| Formula | Space group | System | Method | Remark | Result | lab value |
|---|---|---|---|---|---|---|
| Al2Hf5N3 | R-3m | neutral C_i center, 40-atom supercell | PBEsol | - | DOS near E_F (about ±0.4 eV) 0.344 states/eV per atom | - |
| CaPtGe | P213 | - | MS-PBEl | doubtful: it includes the strain energy of another functional's geometry | ΔE_f -0.88 eV atom⁻¹ | - |
| TaHfCN(11-20) surface | P3m1 | 7.7-Å-thick slab | r2SCAN | - | ⟨d_NN⟩ 2.128 Å; extent of the slab's atomic coordinates along the surface normal 6.324 Å; minimum atomic pair distance r_min 2.039 Å | - |
| cubic potassium tantalate | - | - | HSE06 | - | calculated largest energy gap near the Fermi level 3.513 eV; calculated energy of the lowest unoccupied state relative to the highest occupied state 3.513 eV | band gap 3.55 eV (295 K, spectroscopic ellipsometry) |
| SrSiAs2 | - | (110) thin film, with a thickness of about 10 Å, orientation given in the ordered crystal's own axes | HSE12 | - | E_vac − E_VBM 4.74 eV | - |
| SnAuMg4 | R-3m | - | vdW-DF-cx | - | DOS near E_F (about ±0.4 eV) 0.374 states/eV per atom | - |
| ZnCaGe | P6_3/mmc | - | PET-OMat-S (machine-learned potential) | - | mean atomic volume 21.8 Å3/atom | - |
| Zr2Sn3S3Se7 | Cm | sheet, 1 layer | rVV10 | - | DOS near E_F (about ±0.2 eV) 0.192 states/eV per atom | - |
| SnCdK2S4(100) surface | I-4 | 7.2-Å-thick slab | PET-OMAD-S (machine-learned potential) | - | surface energy per unit area 0.21 J/m² | - |
| orthorhombic platinum silicide(110) surface | - | 4.5-Å-thick slab | r2SCAN | doubtful | DOS near E_F (about ±0.2 eV) 0.374 states/eV per atom | - |
| Rh3Ni | Pm-3m | (111) surface, 10.7 Å film | PET-OMat-S (machine-learned potential) | - | surface energy per unit area 1.88 J/m² | - |
| Ag2PdY3 | P4/mmm | Au_Pd center, 1-in-4 replacement | LDA | doubtful: it includes the strain energy of another functional's geometry | substitutional energy -0.07 eV | - |